formula  symmetry  experiment  method  remark  result
ordered Mg0.25Hg0.25Cd0.5S  I-42m  -  r2SCAN+rVV10  -  lattice thermal conductivity κa at 300 K from r2SCAN BTE calculations 2.25 W/mK; κL along b at 300 K (r2SCAN, phonon BTE) 2.25 W/mK; lattice contribution to the c-axis thermal conductivity at 300 K from Boltzmann transport theory at the r2SCAN level 1.68 W/mK; mean free path above which phonons carry half of the heat at 300 K (Boltzmann transport, r²SCAN) 38.6 nm; isotopically pure average lattice thermal conductivity at 300 K (r2SCAN, BTE) 2.09 W/mK; fractional four-phonon contribution to the inverse lifetime of heat-carrying phonons at 300 K from Boltzmann transport theory at the r2SCAN level 33.5 %
ZnBeO2  I-42d  -  r2SCAN  -  lattice thermal conductivity κa at 300 K from r2SCAN BTE calculations 28.16 W/mK; κL along b at 300 K (r2SCAN, phonon BTE) 28.16 W/mK; lattice contribution to the c-axis thermal conductivity at 300 K from Boltzmann transport theory at the r2SCAN level 23.44 W/mK; mean free path above which phonons carry half of the heat at 300 K (Boltzmann transport, r²SCAN) 154.5 nm; isotopically pure average lattice thermal conductivity at 300 K (r2SCAN, BTE) 28.13 W/mK; fractional four-phonon contribution to the inverse lifetime of heat-carrying phonons at 300 K from Boltzmann transport theory at the r2SCAN level 4.0 %
InGaAsP  R3m  -  r2SCAN+rVV10  -  lattice thermal conductivity κa at 300 K from r2SCAN BTE calculations 22.52 W/mK; κL along b at 300 K (r2SCAN, phonon BTE) 22.52 W/mK; lattice contribution to the c-axis thermal conductivity at 300 K from Boltzmann transport theory at the r2SCAN level 20.28 W/mK; mean free path above which phonons carry half of the heat at 300 K (Boltzmann transport, r²SCAN) 240.8 nm; isotopically pure average lattice thermal conductivity at 300 K (r2SCAN, BTE) 21.95 W/mK; fractional four-phonon contribution to the inverse lifetime of heat-carrying phonons at 300 K from Boltzmann transport theory at the r2SCAN level 14.4 %
BaSnSi3O9  P-6c2  -  r2SCAN  -  lattice thermal conductivity κa at 300 K from r2SCAN BTE calculations 2.87 W/mK; κL along b at 300 K (r2SCAN, phonon BTE) 2.87 W/mK; lattice contribution to the c-axis thermal conductivity at 300 K from Boltzmann transport theory at the r2SCAN level 4.48 W/mK; mean free path above which phonons carry half of the heat at 300 K (Boltzmann transport, r²SCAN) 32.9 nm; isotopically pure average lattice thermal conductivity at 300 K (r2SCAN, BTE) 3.45 W/mK; fractional four-phonon contribution to the inverse lifetime of heat-carrying phonons at 300 K from Boltzmann transport theory at the r2SCAN level 7.7 %
Cr4SnSe8  F-43m  -  r2SCAN  without scattering by electrons or spins; metallic, and in good metals electrons carry most of the heat; the lattice part leaves out scattering by electrons, so may be too high  lattice thermal conductivity κa at 300 K from r2SCAN BTE calculations 6.98 W/mK; κL along b at 300 K (r2SCAN, phonon BTE) 6.98 W/mK; lattice contribution to the c-axis thermal conductivity at 300 K from Boltzmann transport theory at the r2SCAN level 6.98 W/mK; isotopically pure average lattice thermal conductivity at 300 K (r2SCAN, BTE) 7.09 W/mK; largest eigenvalue of κ_lat (r2SCAN, phonon BTE, T = 300 K) 6.98 W/mK
ordered In0.5Al0.5BO3  R-3  -  r2SCAN  -  lattice thermal conductivity κa at 300 K from r2SCAN BTE calculations 20.17 W/mK; κL along b at 300 K (r2SCAN, phonon BTE) 20.17 W/mK; lattice contribution to the c-axis thermal conductivity at 300 K from Boltzmann transport theory at the r2SCAN level 16.90 W/mK; mean free path above which phonons carry half of the heat at 300 K (Boltzmann transport, r²SCAN) 72.8 nm; isotopically pure average lattice thermal conductivity at 300 K (r2SCAN, BTE) 19.26 W/mK; fractional four-phonon contribution to the inverse lifetime of heat-carrying phonons at 300 K from Boltzmann transport theory at the r2SCAN level 2.8 %
HfGeTe4  Cmc21  -  r2SCAN+rVV10  -  lattice thermal conductivity κa at 300 K from r2SCAN BTE calculations 6.37 W/mK; κL along b at 300 K (r2SCAN, phonon BTE) 0.96 W/mK; lattice contribution to the c-axis thermal conductivity at 300 K from Boltzmann transport theory at the r2SCAN level 2.49 W/mK; mean free path above which phonons carry half of the heat at 300 K (Boltzmann transport, r²SCAN) 44.2 nm; isotopically pure average lattice thermal conductivity at 300 K (r2SCAN, BTE) 3.33 W/mK; fractional four-phonon contribution to the inverse lifetime of heat-carrying phonons at 300 K from Boltzmann transport theory at the r2SCAN level 4.0 %
MgZn2Se3  Cc  MgZn2Se3 (alloy, P63mc): thermal conductivity 2.287 W/(m K) (295 K, photopyroelectric calorimetry)  r2SCAN  -  lattice thermal conductivity κa at 300 K from r2SCAN BTE calculations 12.01 W/mK; κL along b at 300 K (r2SCAN, phonon BTE) 10.71 W/mK; lattice contribution to the c-axis thermal conductivity at 300 K from Boltzmann transport theory at the r2SCAN level 11.87 W/mK; mean free path above which phonons carry half of the heat at 300 K (Boltzmann transport, r²SCAN) 153.1 nm; isotopically pure average lattice thermal conductivity at 300 K (r2SCAN, BTE) 11.89 W/mK; fractional four-phonon contribution to the inverse lifetime of heat-carrying phonons at 300 K from Boltzmann transport theory at the r2SCAN level 13.9 %
Mg2VN3  Cmc21  -  r2SCAN+rVV10  -  lattice thermal conductivity κa at 300 K from r2SCAN BTE calculations 30.82 W/mK; κL along b at 300 K (r2SCAN, phonon BTE) 36.67 W/mK; lattice contribution to the c-axis thermal conductivity at 300 K from Boltzmann transport theory at the r2SCAN level 38.06 W/mK; mean free path above which phonons carry half of the heat at 300 K (Boltzmann transport, r²SCAN) 86.8 nm; isotopically pure average lattice thermal conductivity at 300 K (r2SCAN, BTE) 36.16 W/mK; fractional four-phonon contribution to the inverse lifetime of heat-carrying phonons at 300 K from Boltzmann transport theory at the r2SCAN level 3.2 %
zinc-blende GaP  F-43m  thermal conductivity 77 W/(m K) (zincblende, 298 K), thermal conductivity 100 W/(m K) (300 K)  r2SCAN  -  lattice thermal conductivity κa at 300 K from r2SCAN BTE calculations 102.30 W/mK; κL along b at 300 K (r2SCAN, phonon BTE) 102.30 W/mK; lattice contribution to the c-axis thermal conductivity at 300 K from Boltzmann transport theory at the r2SCAN level 102.30 W/mK; mean free path above which phonons carry half of the heat at 300 K (Boltzmann transport, r²SCAN) 728.6 nm; isotopically pure average lattice thermal conductivity at 300 K (r2SCAN, BTE) 113.26 W/mK; fractional four-phonon contribution to the inverse lifetime of heat-carrying phonons at 300 K from Boltzmann transport theory at the r2SCAN level 14.7 %
TiSn2O4  P42/mbc  -  r2SCAN  -  lattice thermal conductivity κa at 300 K from r2SCAN BTE calculations 2.14 W/mK; κL along b at 300 K (r2SCAN, phonon BTE) 2.14 W/mK; lattice contribution to the c-axis thermal conductivity at 300 K from Boltzmann transport theory at the r2SCAN level 5.74 W/mK; mean free path above which phonons carry half of the heat at 300 K (Boltzmann transport, r²SCAN) 24.7 nm; isotopically pure average lattice thermal conductivity at 300 K (r2SCAN, BTE) 3.38 W/mK; fractional four-phonon contribution to the inverse lifetime of heat-carrying phonons at 300 K from Boltzmann transport theory at the r2SCAN level 13.0 %
SrGa2(SeO3)4  P-1  -  r2SCAN  -  lattice thermal conductivity κa at 300 K from r2SCAN BTE calculations 3.07 W/mK; κL along b at 300 K (r2SCAN, phonon BTE) 2.10 W/mK; lattice contribution to the c-axis thermal conductivity at 300 K from Boltzmann transport theory at the r2SCAN level 2.20 W/mK; mean free path above which phonons carry half of the heat at 300 K (Boltzmann transport, r²SCAN) 26.7 nm; isotopically pure average lattice thermal conductivity at 300 K (r2SCAN, BTE) 2.44 W/mK; fractional four-phonon contribution to the inverse lifetime of heat-carrying phonons at 300 K from Boltzmann transport theory at the r2SCAN level 9.5 %